Calculations on K₂MgI₄ (#139) with PBEsol yield a V/N of 41 A^3/atom.
With LAK, we obtain for MoTaW₂ (#123) a V/N of 17 A^3/atom.
Calculations on Ti₂NbRu₃ (#123) with PBEsol yield a V/N of 15 A^3/atom.
Calculations on Li (Im-3m) with rSCAN yield a V/N of 21 A^3/atom. As measured, it has a volume of 21.61 Å³/atom (293 K, diffraction).
Calculations on Pt (Fm-3m) (at 10 GPa) with PBEsol yield a V/N of 15 A^3/atom. In the lab, Pt (Fm-3m) at ambient pressure shows a volume of 15.09 Å³/atom (diffraction).
With PW91, we obtain for NaNCO (R3m) (at 5 GPa) a V/N of 13 A^3/atom. In experiments on NaNCO (R3m) at ambient pressure, the volume is 13.93 Å³/atom (diffraction).
Calculations on LiF (+2% uniaxial strain along [001]) with PET-MAD-S 1.6 (machine-learned potential) yield a V/N of 8 A^3/atom. When unstrained LiF (Fm-3m) is measured, the volume is 8.17 Å³/atom (diffraction).
Calculations on α-Ti (#194) (at 15 GPa) with SCAN yield a V/N of 15 A^3/atom. In the lab, Ti (P63/mmc) at ambient pressure shows a volume of 17.64 Å³/atom (diffraction).
With PBE+D4, we obtain for rock-salt NaBr (Fm-3m) a V/N of 26 A^3/atom. In experiments on NaBr (Fm-3m), the volume is 26.65 Å³/atom (305 K, diffraction).
Calculations on VTa₃N₄ (#187) with r2SCAN yield a V/N of 10 A^3/atom.
With PET-OMAD-S (machine-learned potential), we obtain for ordered Mg₀.₅Cd₀.₅Te (#115) a V/N of 34 A^3/atom.
With LDA, we obtain for WC-type NbN a V/N of 10 A^3/atom. In the lab, NbN (P-6m2) shows a volume of 10.44 Å³/atom (diffraction).